spinel CdCr2O4 [Fd-3m] by DFT (PBEsol) -> εs 11.9
beta-MnS by LAK -> TO phonon wavenumber at the Brillouin zone centre 278 cm^-1
C15 CaAl2 [Fd-3m] by AM05 -> cell parameter a 7.933 Å [experiment: a = 8.04 Å (C15 (Cu2Mg type), diffraction)]
orthorhombic SrPbO3 by optB86b-vdW -> calculated direct gap Eg^dir 0.85 eV [experiment: band gap 1.76 eV (optical)]
FeSi-type MnSi by DFT-LDA -> volume 10.9 Å^3/atom [experiment: volume 11.84 Å³/atom (diffraction)]
hexagonal PtPb [P6_3/mmc, hexagonal] by r²SCAN+D3 -> formation energy from the elements -0.29 eV/atom [experiment: formation enthalpy -69.39 kJ/mol (high-temperature direct synthesis calorimetry)]
Cu2ZnSnS4 [I-4] by DFT (r2SCAN) -> cell parameter a 5.412 Å, c-axis lattice parameter 10.824 Å [experiment: a = 5.411, c = 10.831 Å (powder, XRD)]
monoclinic BaCuB2O5 [C2, monoclinic] by B3LYP -> εs 8.3 [experiment: static permittivity 7.3 (ceramic, microwave frequency)]